DFT results

According to PBE, the (100) surface of CsVAs2Te7 [C2] (5.3 Å film) has a surface formation energy of 0.16 J m-2.

At the PBE level, the (010) surface of CdHgZn2S4 [Cm] (7.9 Å film) shows an IP of 5.86 eV.

According to PBE+D3(BJ), a neutral selenium-on-sulfur antisite in Hf₃SSe₄Te [P3m1, #156] (36-atom host supercell, chemical potentials taken from the elemental phases) has an E_f of 0.53 eV.

At the r2SCAN level, sodium niobium oxide [C2/c, #15] shows a mean atomic volume of 13.8 Å³/atom. Measurements on NaNbO3 (Pbcm) find a volume of 11.89 Å³/atom (diffraction).

At the PBE level, N substituting for O (next to 3 Hf) in HfTiO4 [Pmma] (6.25% N) shows a cell parameter a of 3.966 Å, a b lattice parameter of 3.904 Å, a unit cell dimension c of 10.18 Å, a mean dopant–neighbour distance over the 3 closest atoms of 2.145 Å and an atomic volume change ΔΩ/Ω_0 of 0.978 %.

According to r2SCAN, a neutral vacant bromine site in ordered KCl₀.₇₅Br₀.₂₅ [R-3m, #166] (32-atom supercell under +1% (0001) biaxial strain ({111} of the parent cubic lattice)) (remark: doubtful) has a cell spin magnetic moment of 1 Bohr magnetons.

According to PBEsol, ordered Mg₀.₅Cd₀.₅F₂ [P4/mmm, #123] has an ε_s of 10.3.

At the PET-OMat-S+D3(BJ) (machine-learned potential) level, the (11-20) face of AuCuI₂ [P3m1, #156] (film thickness 6.7 Å) shows a surface formation energy of 0.16 J m-2.

At the PBE level, the (110) face of ZB indium(III) arsenide (film thickness 8.6 Å) shows an IP of 4.83 eV. In experiments on it, the ionisation energy is 5.42 eV ((110) face).

At the PBE level, ZrMoS₄ [P-6m2, #187] shows a DOS near E_F (about ±0.4 eV) of 0.171 states/eV per atom.

According to PBEsol, ordered Cd₀.₅Zn₀.₅ [Pm-3m, #221] has a cell parameter a of 3.298 Å, a D_calc of 8.234 g/cm3, a mean NN distance of 2.856 Å and a Cd–neighbour distance averaged over the 8 closest atoms of 2.856 Å.

According to r2SCAN, the (001) surface of Ti2CN [Pmmn] (12.0 Å film) (remark: doubtful: it includes the strain energy of another functional's geometry) has a surface formation energy of 3.96 J m-2.

At the SevenNet-0 (machine-learned potential) level, the (001) face of face-centered cubic elemental silver (film thickness 4.1 Å) shows a surface formation energy of 0.87 J m-2. Experiment gives Ag (Fm-3m) a mean surface energy of 1.12 J/m² (polycrystal).

At the PBE0@PBE level, the (11-20) surface of CuPt-ordered Ga2PAs [R3m] (5.9 Å film) shows a theoretical bandgap energy of 1.52 eV. In experiments on bulk GaP0.5As0.5 (alloy, F-43m), the band gap is 2.05 eV.

According to r2SCAN, a neutral vacant bromine site in Cs₃RbBr₂I₂ [R-3m, #166] (32-atom host supercell, chemical potentials taken from the elemental phases) (remark: doubtful: it includes the strain energy of another functional's geometry) has an E_f of 4.45 eV.

At the PBE level, C40 TaSi2 [P6222] shows a mean atomic volume of 14.7 Å³/atom. In experiments on it, the volume is 14.47 Å³/atom (diffraction).

At the LDA level, the (100) surface of PbSi2Ge3 [I-4m2] (6.2 Å film) shows a DOS near E_F (about ±0.2 eV) of 0.423 states/eV per atom.

According to LDA, a neutral single vacancy in platinum [R-3m, #166] (+2.4% biaxial strain in the (111) plane, 27-atom supercell) has a mean outward relaxation of the nearest neighbours around the defect of -0.061 Å and a largest host-atom relaxation distance of 0.066 Å.

At the PBE0@PBE level, a nanosheet of rhombohedral molybdenum(IV) sulfide (layer number N = 1) shows a theoretical min. direct gap of 2.964 eV.

According to r2SCAN, a neutral ruthenium-on-titanium antisite (site 2 of 2) in Ti₂TaNbRu₄ [P4/mmm, #123] (cell size N_atoms = 32) has a DOS near E_F (about ±0.4 eV) of 0.649 states/eV per atom.

According to PET-OMAD-S (machine-learned potential), the (001) surface of CaWO4 [I41/a] (5.8 Å film) has a surface formation energy of 0.45 J m-2.

At the rSCAN level, a neutral H interstitial in cotunnite-type CaH2 [Pnma] (24-atom cell, Ca-rich) (remark: doubtful: it includes the strain energy of another functional's geometry) shows an E_f of 2.81 eV.

At the PBEsol level, a beryllium atom occupying a gallium lattice site (site 2 of 6) in Ga₃As₂Sb [Cm, #8] (16.7% Be doping) shows a cell parameter a of 13.40 Å, a b lattice parameter of 4.006 Å, a mean dopant–neighbour distance over the 4 closest atoms of 2.324 Å and an atomic volume change ΔΩ/Ω_0 of -4.980 %.

At the PBE level, a neutral vacant nitrogen site (site 3 of 4) in Ge₂SiN₄ [R3m, #160] (cell size N_atoms = 28) shows a mean outward relaxation of the nearest neighbours around the defect of 0.011 Å and a largest host-atom relaxation distance of 0.033 Å.

At the PBEsol level, a silicon atom occupying a phosphorus lattice site in aluminum orthophosphate [I-4, #82] (1 out of 5) shows a theoretical maximum gap around the Fermi energy of 5.477 eV and a theoretical energy gap between occupied and unoccupied states of 0.000 eV. In experiments on undoped AlPO4 (phase not stated), the optical gap is 8.1 eV.

At the PBEsol level, NbP [I41md] shows a theoretical energy gap between occupied and unoccupied states of 0.092 eV.

At the PBE level, a neutral interstitial boron atom in iron disilicide [P4/mmm, #123] (24-atom host supercell, chemical potentials taken from the elemental phases) shows an E_f of 2.65 eV.

According to PBEsol, the (11-20) face of NiAs-type chromium antimonide (film thickness 5.9 Å) has a net spin moment of 1.50 Bohr magnetons per atom.

At the r2SCAN level, Ir4In5Ga3 [P-43m] shows a cell parameter a of 6.190 Å.

According to PBE, the (010) face of ScMnAu₄ [C2/m, #12] (film thickness 3.6 Å) has a work function Φ of 4.35 eV.

At the r²SCAN+D3(BJ) level, a neutral vacant nitrogen site in tungsten mononitride [P3m1, #156] (cell size N_atoms = 36) shows a DOS near E_F (about ±0.4 eV) of 0.624 states/eV per atom.

At the PBE level, the (111) face of α-aluminum (film thickness 21.0 Å) shows a surface formation energy of 0.86 J m-2. In experiments on Al (Fm-3m), the mean surface energy is 1.14 J/m² (in ultra high vacuum or helium).